Compound & Symmetry & System & Theory & Remark & Result & measured \\
\hline
Pt$_{4}$Bi$_{3}$Sb$_{5}$ & R3, No. 146 & - & vdW-DF-cx & - & near-Fermi-level density of states (DOS, window half-width ≈ 0.4 eV) 0.263 states/eV per atom & - \\
Ti$_{2}$InC MAX phase & - & neutral Ti-on-In antisite defect, 32-atom cell & PBE & - & near-Fermi-level density of states (DOS, window half-width ≈ 0.4 eV) 0.530 states/eV per atom & - \\
MgZnBr$_{3}$Cl & P$\bar{1}$, No. 2 & - & PET-OMat-S+D3(BJ) (machine-learned potential) & - & VRH shear modulus G 11.67 GPa; Young's modulus (Voigt–Reuss–Hill average) 29.99 GPa; largest normal-mode wavenumber at the simulation cell's Brillouin-zone center 292.3 cm^-1; mixing energy relative to MgZnCl$_{4}$ and MgZnBr$_{4}$ in the C2/m structure 9.589 meV atom⁻¹; ν$_{VRH}$ 0.285 & - \\
SnGe$_{6}$Si & P3m1, No. 156 & - & r2SCAN & - & near-Fermi-level density of states (DOS, window half-width ≈ 0.4 eV) 0.057 states/eV per atom & - \\
Ga$_{4}$PAsSb$_{2}$ (010) & Cm, No. 8 & 4.1 Å film & HSE06@PBE & - & E$_{vac}$ − E$_{CBM}$ 3.5 eV & - \\
CoNiGeSi (001) & P2$_{1}$, No. 4 & 9.2 Å film & PBE & - & surface energy per unit area 1.0 J m-2 & - \\
V$_{2}$MnCo & P4/mmm, No. 123 & - & r2SCAN & doubtful & magnetization M 0.5 Bohr magnetons per atom & - \\
B2 NiGa & Pm-3m & Mn substituting for Ni, 1 in 16 & MACE-MPA-0 (machine-learned potential) & - & substitution energy E$_{sub}$ 0.6 eV & - \\
CaN2 & I4/mmm & O substituting for N, 1 in 16 & r2SCAN & - & a-axis length 3.614 Å; lattice parameter c 5.964 Å; average distance from the dopant site to its nearest neighbor 1.511 Å; per-atom volume change ΔV/V$_{0}$ 1.921 % & - \\
PtS & P42/mmc & Sb substituting for Pt, 1 in 16 & r2SCAN & - & a-axis length 3.521 Å; lattice parameter c 6.172 Å; average distance from the impurity site to the 4 nearest atoms 2.606 Å; per-atom volume change ΔV/V$_{0}$ 2.471 % & - \\
Ba3SrF4I4 & I4mm & - & PBEsol & doubtful: it includes the strain energy of another functional's geometry & formation enthalpy -3.0 eV/atom & - \\
Ir & - & substitutional Pt, 1 in 27 & PBE & doubtful: it includes the strain energy of another functional's geometry & substitution energy E$_{sub}$ 0.3 eV & - \\
perovskite CsCaF$_{3}$ & - & - & PBE & - & VRH shear modulus G 26.70 GPa; Young's modulus (Voigt–Reuss–Hill average) 67.33 GPa; c$_{11}$ 92.32 GPa; c$_{12}$ 24.24 GPa; c$_{44}$ 22.68 GPa & shear modulus 30.6 GPa (Voigt average of measured elastic constants), C11 102 GPa, C12 25.3 GPa, C44 25.5 GPa \\
Na3AgI4 & P-43m & - & PBE & - & bulk modulus B$_{0}$ 13 GPa & - \\
TaNbS2F4 & P4/mmm & - & PBEsol & - & a-axis length 4.050 Å; lattice parameter c 9.345 Å & - \\
HfTiN$_{2}$ & P4/mmm, No. 123 & - & LDA & - & atomic volume 10 A^3/atom & - \\